Simulation summary

CdTe(110) surface [Pnma, no. 62], film thickness 7.9 Å by HSE06 => computed smallest direct gap 2.157 eV; vs expt.: bulk CdTe (cubic, F-43m): band gap = 1.45 eV
ClHK2O(010) surface [P2_1/m, no. 11], film thickness 8.3 Å by HISS => computed smallest direct gap 5.671 eV
BiScSe3(010) surface [P2_1/m, no. 11], film thickness 7.9 Å by BEEF-vdW => computed smallest direct gap 1.434 eV
CsLiMgS2 [I-4m2] by HSEsol => computed smallest direct gap 4.372 eV, hole mass (harmonic mean over directions) 1.490 m_e
CdInPSe [R3m, no. 160] by HSE06 => computed smallest direct gap 1.297 eV, hole mass (harmonic mean over directions) 0.209 m_e
Al5P4Sb [Cm], (010) surface, 4.0 Å film by HSE12s => computed smallest direct gap 2.797 eV
Se3Y2(010) surface [C2/c, no. 15], film thickness 12.0 Å by PBEsol => computed smallest direct gap 1.749 eV
AlGa2Li3O6(010) surface [Cm, no. 8], film thickness 9.2 Å by HSE12 => computed smallest direct gap 4.052 eV
AcClO(100) surface [P4/nmm, no. 129], film thickness 10.5 Å by optPBE-vdW => computed smallest direct gap 3.604 eV
KPdH [Cmcm], (100) surface, 13.6 Å film by r²SCAN => computed smallest direct gap 0.637 eV
MgSi2SrZn2(11-20) surface [P-3m1, no. 164], film thickness 8.4 Å by HSE06 (remark: doubtful) => computed smallest direct gap 0.892 eV
Br3Y [R-3, no. 148], atomically thin sheet, 1L by LDA => computed smallest direct gap 3.897 eV
Cl6K2LiSc [I4/m, no. 87] by HSE06 => computed smallest direct gap 5.509 eV
scheelite O4ScV(101) surface, film thickness 4.4 Å by PBEsol => computed smallest direct gap 3.373 eV; vs expt.: bulk O4ScV (I41/amd): optical gap = 3.49 eV (77 K, lowest band of the luminescence excitation spectrum)
CdS3Zn2(100) surface [Imm2, no. 44], film thickness 7.7 Å by HISS => computed smallest direct gap 3.693 eV
CF2Sc2 [R-3m, no. 166], atomically thin sheet, number of layers: 2 by rev-vdW-DF2 => computed smallest direct gap 1.395 eV